crystal	space group	case	theory	remark	computed minimum direct band gap [eV]	experiment
Sc2InGaN4	P21/m	(010) surface, 6.3 Å film	GGA-PBEsol	-	0.777	-
ordered Hg0.25Zn0.75S(11-20)	P3m1	7.7 Å film	PBE+D3(BJ)	-	1.931	-
O2Sn(0001)	P3_221	10.4 Å film	HSE06@PBE	-	3.344	bulk O2Sn (P42/mnm): band gap 3.62 eV (300 K)
ordered Sn0.25Ge0.75S0.5Se0.5	Pm	-	HSE06@PBE	-	1.637	-
In3P2Sb	I-4m2	-	HSE06	-	0.719	-
rock-salt MgS	-	-	r2SCAN+rVV10	-	4.480	-
Ga5P2As3	Cm	(010) surface, 7.9 Å film	revPBE	doubtful: the k-points may have missed a band edge, or a crossing of bands	1.409	bulk GaAs0.6P0.4 (alloy, F-43m): band gap 1.91 eV (300 K)
wurtzite GaN	P63mc	-	PBE0@PBE	-	3.554	band gap 3.5 eV (hexagonal, 0 K)
rhombohedral S2W	-	two-dimensional crystal, 2 layers	LDA (VWN)	-	1.825	bulk S2W (3R, R3m): smallest direct gap 2.06 eV (77 K, A exciton transition energy, exciton binding not added)
ClGaTe	Pnnm	two-dimensional crystal, 1 layer	SCAN	-	2.828	-
rutile GeO2(100)	P4_2/mnm	8.9 Å film	PBE+D3(BJ)	-	2.270	bulk GeO2 (rutile, P42/mnm): band gap 4.68 eV (10 K, optical absorption)
ordered Ge0.5Si0.5O2(001)	P2_1/c	9.4 Å film	HSEsol	-	4.467	-
GaIn2SeTe2(11-20)	P3m1	8.4 Å film	r²SCAN	doubtful: the gap is so narrow that the bands may be crossed or inverted	0.168	-
β-Ga2O3(100)	-	17.7 Å film	HSE06@PBE	-	4.208	bulk Ga2O3 (β, C2/m): smallest direct gap 4.9 eV (ARPES)
HgTe	P3_221	-	HSE06@PBE	-	1.023	HgTe (zincblende, F-43m): band gap 0.0 eV (298 K, zero-gap, direct)
BaCClNS(010)	P2_1/m	11.4 Å film	HSE06@PBE	-	5.228	-